First-principles data

| Crystal | Space group | Case | Functional | Result | observed |
|---|---|---|---|---|---|
| w-BN | - | - | DFT (PBE) | theoretical electronic band gap 5.24 eV | BN (phase not stated): band gap = 6.4 eV (300 K, indirect) |
| Tl3AsSe3 | R3m | at 1 GPa | DFT (PBE) | volume per atom 29.7 A^3/atom | Tl3AsSe3 (R3m) at ambient pressure: volume = 28.50 Å³/atom (diffraction) |
| YZn5 | P6/mmm | - | PW91 | DOS within ~0.2 eV of EF 0.318 states/eV per atom | - |
| CsNaSeO4 | P-3m1 | - | mBJ | theoretical Eg^dir 6.313 eV | - |
| LiOH | P4/nmm | -0.75% uniaxial strain along [100] | PBE+D3(BJ) | lowest optical phonon frequency at Γ (imaginary shown as negative) 287.6 cm⁻¹; ⟨ε∞⟩ 2.373; direction-averaged n(0) 1.540 | unstrained LiOH (P4/nmm): refractive index = 1.46 (at 589 nm) |
| CsCoCrF6 | C2/m | - | r2SCAN meta-GGA | theoretical gap between occupied and unoccupied bands at the sampled k-points (may overestimate the band gap, reported as 0 below 0.1 eV) 1.39 eV | - |
| HgCd3S2Se2 | Pmm2 | - | DFT (PBEsol) | volume per atom 26.7 A^3/atom | - |
| ordered Ge0.5Si0.5C | P3m1 | +2.4% biaxial strain in the (11-20) plane | GFN1-xTB (tight binding) | lowest optical phonon frequency at Γ (imaginary shown as negative) 184.0 cm⁻¹ | - |